RbCdBr3 in Pm-3m by DFT-PBEsol -> Γ-point frequency of the computational cell's topmost phonon branch 185.2 cm^-1
Si3Ge in P-4m2 by DFT-PBE -> Γ-point frequency of the computational cell's topmost phonon branch 478.0 cm^-1, mixing energy relative to Ge and Si in the Fd$\bar{3}$m structure 17.95 meV/atom
HfZrTiGeO$_8$ in No. 82 by DFT-r2SCAN -> electron band mass 2.65 m0
(010) Mo$_3$Al surface in No. 71, 8.8 Å thick layer by PW91 -> surface energy per unit area 2.46 J m-2
LiSbO3 in R-3 by DFT-r2SCAN -> volume 11.2 A^3/atom [observed: LiSbO3 (Pnna): volume = 10.78 Å³/atom (diffraction)]
(100) LiAg$_3$Cl$_4$ surface in No. 12, 12.8 Å thick layer by DFT-PBE -> mean distance to the closest neighbouring atom 2.521 angstrom, z$_{max}$ − z$_{min}$ of the slab's atomic positions 10.26 angstrom, closest atom–atom distance 2.422 angstrom
(010) MnP-type PdGe surface in No. 62, 7.1 Å thick layer by DFT-r2SCAN -> mean density of states in a window of roughly ±0.4 eV centred on E$_F$ 0.403 states/eV per atom
4H-SnS$_2$, two-dimensional structure, 2-layer by PBEsol+D3(BJ) -> computed VBM–CBM gap 1.36 eV [observed: bulk SnS2 (4-layer polytype, P63mc): band gap = 2.22 eV (optical absorption)]